## pyrope garnet Mg3Al2Si3O12
r2SCAN results
stiffness coefficient c11: 302 GPa
stiffness coefficient c12: 112 GPa
stiffness coefficient c44: 93.0 GPa
experiment: C11 = 296.2 GPa (garnet, Brillouin scattering), C12 = 111.1 GPa (pyrope, garnet, single crystal, 298 K), C44 = 91.6 GPa (garnet, Brillouin scattering)